Calculated properties

cubic SrZrO3 in Pm-3m | optB88-vdW | volume: 14.5 Å³ per atom; vs experiment: SrZrO3 (Pnma): volume = 13.79 Å³/atom (diffraction)
InScNP in P3m1 | PBE | volume: 19.8 Å³ per atom
YbZnS2 in R-3m, at 2 gigapascals | PBE | volume: 18.9 Å³ per atom
NiS in Fm-3m | PBEsol | volume: 12.6 Å³ per atom; vs experiment: NiS (R3m): volume = 14.02 Å³/atom (diffraction)
Pb2AsTaO6 in Fm-3m | PBE | volume: 14.1 Å³ per atom
Ag2InGaS4 in I-4, at 4 gigapascals | PET-OMAD-S (machine-learned potential) | volume: 21.2 Å³ per atom
ordered Hg0.75Zn0.25Se in P3m1 | PBEsol | volume: 27.3 Å³ per atom
RbAgO in I4/mmm | PBE+D3(BJ) | volume: 24.3 Å³ per atom; vs experiment: volume = 23.74 Å³/atom (diffraction)
lanthanum silver oxysulfide (LaAgOS) in P3m1, at 0.5 gigapascals | PET-OMAD-S+D3(BJ) (machine-learned potential) | volume: 20.7 Å³ per atom; vs experiment: LaAgOS (P4/nmm) at ambient pressure: volume = 18.74 Å³/atom (diffraction)
Mn6IrPt in P-6m2, +1.5% biaxial strain in the (0001) plane | PBE | volume: 12.1 Å³ per atom
InAgTe2 in P-421m | MACE-MPA-0 (machine-learned potential) | volume: 29.7 Å³ per atom; vs experiment: InAgTe2 (I-42d): volume = 33.02 Å³/atom (diffraction)
PdHg2Zn in Pmm2, -1.5% biaxial strain in the (001) plane | optB88-vdW | volume: 19.2 Å³ per atom
NaTl2Bi in Fm-3m | PW91 | volume: 31.1 Å³ per atom
CdZn2PSb in P4mm | LDA | volume: 21.2 Å³ per atom
ordered In0.5Ga0.5Te in I222, at 4 gigapascals | PBE+rVV10L | volume: 26.5 Å³ per atom
InCu7O4 in P2/m, uniaxially strained by +3% along [001] | SevenNet-0+D3(BJ) (machine-learned potential) (remark: doubtful: it relaxed to a cell whose proportions differ from the given one's by over 8%) | volume: 13.1 Å³ per atom
Zr6Au2Cu in C2/m | EAM (force field) (remark: doubtful: it relaxed to a cell whose proportions differ from the given one's by over 8%) | volume: 21.2 Å³ per atom
niobium phosphide (NbP) in I41md, under biaxial strain of -2% in the (001) plane | PBE | volume: 15.7 Å³ per atom
K5AgTe3 in P-62m | PET-MAD-S 1.6 (machine-learned potential) | volume: 43.8 Å³ per atom
orthorhombic tungsten diphosphide | PBEsol | volume: 14.5 Å³ per atom; vs experiment: volume = 14.64 Å³/atom (diffraction)
MgCd2Te3 in P63mc | AM05 | volume: 35.0 Å³ per atom
MgZn2O3 in Imm2, at 5 gigapascals | r2SCAN | volume: 11.5 Å³ per atom
Hg7S4Se3 in R3m | PET-MAD-S 1.6+D3(BJ) (machine-learned potential) | volume: 27.2 Å³ per atom
SnZr2CGe2 in I-4m2 | PBE | volume: 24.2 Å³ per atom
zirconium dioxide (ZrO2) in C2/m | PBE | volume: 15.1 Å³ per atom; vs experiment: ZrO2 (P21/c): volume = 11.74 Å³/atom (diffraction)
wurtzite Si0.5Ge0.5 in P63mc, uniaxially strained by -1.2% along [11-20] | BLYP | volume: 23.0 Å³ per atom
ordered Sn0.5Si0.5O2 in I-4 | PBEsol | volume: 17.9 Å³ per atom
HgSn2ZnO4 in Imm2, at 3 gigapascals | r2SCAN+rVV10 | volume: 15.3 Å³ per atom
cubic perovskite LAO | r2SCAN | volume: 10.8 Å³ per atom; vs experiment: volume = 11.08 Å³/atom (diffraction)
ordered Hg0.5Zn0.5S in P3m1 | Stillinger-Weber (force field) | volume: 22.3 Å³ per atom
ordered WS0.75Se1.25 in Cm, ordered Cm structure with 50% unlike-atom pairs | PBE+D3(BJ) | volume: 19.0 Å³ per atom
Ge2S3Te in R-3m | SevenNet-l3i5 (machine-learned potential) | volume: 22.5 Å³ per atom